First-principles data

[PBE+D3(BJ)] AlB3As4 (Imm2, no. 44): volume = 19.1 Å³/atom
[DFT-LDA] Mg2HfGeO6 (R3, no. 146): volume = 10.2 Å³/atom
[GGA-PBEsol] B1 LiCl: volume = 16.2 Å³/atom [experiment: volume = 17.00 Å³/atom (diffraction)]
[GGA-PBE] half-Heusler TiFeTe: volume = 16.9 Å³/atom
[rev-vdW-DF2] InBN2 (P-6m2, no. 187): volume = 12.1 Å³/atom
[LAK] RuCoNi2Si8 (R3m), at 6 GPa: volume = 13.1 Å³/atom
[SevenNet-l3i5+D3(BJ) (machine-learned potential)] SiGeO4 (F-43m, no. 216): volume = 19.0 Å³/atom
[Stillinger-Weber (force field)] CdTe (P6422, no. 181), under uniaxial strain of +1% in the [0001] direction: volume = 32.6 Å³/atom [experiment: unstrained CdTe (F-43m): volume = 34.01 Å³/atom (diffraction)]
[GGA-PBE] gamma-Y2Si2O7: volume = 13.2 Å³/atom [experiment: Y2Si2O7 (C2/m): volume = 12.91 Å³/atom (100 K, diffraction)]
[GFN1-xTB (tight binding)] GeSi2N4 (P21/m, no. 11), +0.8% isotropic strain within the (001) plane: volume = 11.9 Å³/atom
[RPBE] antifluorite Li2S (Fm-3m): volume = 16.2 Å³/atom [experiment: volume = 15.62 Å³/atom (diffraction)]
[SevenNet-0 (machine-learned potential)] La5YO9 (R3, no. 146): volume = 16.2 Å³/atom
[GGA-PBE] CdZnTe2 (P3m1, no. 156), -0.5% isotropic strain within the (0001) plane: volume = 32.3 Å³/atom
[DFT-LDA] Pb3S2Se (P-3m1): volume = 26.3 Å³/atom
[rVV10] PbMgSeTe (R3m): volume = 33.5 Å³/atom
[r²SCAN] Cu2Sc3GaO8 (R-3m, no. 166), +1.5% isotropic strain within the (11-20) plane (remark: doubtful: the cells may differ in a second way, such as a distortion that only some of them made, so their differences needn't come from the stated change): volume = 11.5 Å³/atom
[GGA-PBEsol] CdZnS2 (P3m1, no. 156), P3m1 atomic arrangement with 50% mixed pairs: volume = 21.9 Å³/atom
[GGA-PBE] Ag3AuIn4N4I4 (C2): volume = 25.1 Å³/atom
[r2SCAN+D3(BJ)] NaCdSb (Pnma, no. 62): volume = 26.2 Å³/atom
[GGA-PBE] Cd2HfZrO6 (I4/m, no. 87): volume = 13.2 Å³/atom
[CHGNet 0.3.0 (machine-learned potential)] PbB2GeO6 (R-3, no. 148): volume = 11.5 Å³/atom
[r2SCAN+D4] Zn2InAlO5 (P63/mmc, no. 194): volume = 11.3 Å³/atom
[LAK] Ca2TiSiO6 (P4/mmm), +0.5% uniaxial strain along [110]: volume = 10.5 Å³/atom [experiment: unstrained Ca2TiSiO6 (Fm-3m): volume = 10.17 Å³/atom (diffraction)]
[DFT-LDA] ZnGeN2 (R3m, no. 160), -1.6% isotropic strain within the (0001) plane: volume = 11.0 Å³/atom [experiment: unstrained ZnGeN2 (Pna21): volume = 11.40 Å³/atom (diffraction)]